Simulation summary

With MACE-MPA-0 (machine-learned potential), we obtain for rhombohedral Ga2MgO4 (R3m) an incompressibility of 159 GPa. In the lab, Ga2MgO4 (spinel, Fd-3m) shows a bulk modulus of 192 GPa (single crystal, 298 K, derived from measured elastic stiffnesses).
Calculations on LiCa2Fe2 (C2/c) with PBE yield a magnetization M of 0.9 μ_B/atom.
With r²SCAN, we obtain for ilmenite-type MnGeO3 (R-3) (-3.6% uniaxial strain along [0001], other dimensions held) a maximum local spin moment of 4.493 Bohr magnetons and an axial stress under uniaxial loading (tensile positive) of -10.16 GPa. Experiment gives unstrained MnGeO3 (R-3) an ordered moment of 4.6 μB (for Mn, 4.2 K, time-of-flight neutron powder diffraction).
With PBEsol, we obtain for monoclinic Zn3Mg2O5 (Cm) (biaxial ε∥ = +2.4%, (001) plane) a directionally averaged hole effective mass (harmonic mean) of 0.782 m_0, an E_strain of 5.457 meV atom⁻¹ and an average in-plane stress (σxx + σyy)/2 (tensile > 0) of 3.065 GPa.
With PBE, we obtain for a two-dimensional (2D) nanosheet of PbGeS2Se2 (strained +2.4% along both in-plane axes) a mean nearest-neighbour distance of 2.584 Å, a thickness excluding van der Waals radii of 3.287 Å, a shortest center-to-vertex distance in the Se coordination polyhedron of 2.592 Å and a maximum distance from Se to its first-shell neighbors of 2.838 Å.
With PBEsol, we obtain for InGaPSb (Pmm2) (remark: without LO-TO splitting) a maximum zone-center phonon frequency (no LO-TO splitting) of 303 cm⁻¹.
Calculations on trigonal BPO4 (P3_121) (P = 15 GPa) with PBE yield a cell volume per atom of 9 A^3/atom. In experiments on BPO4 (P3121) at ambient pressure, the volume is 9.48 Å³/atom (diffraction).
Calculations on rhombohedral Cd5S4Te (R3m) with Stillinger-Weber (force field) yield a frequency of the lowest Γ-point optical mode (negative values denote imaginary frequencies) of 43.06 cm⁻¹.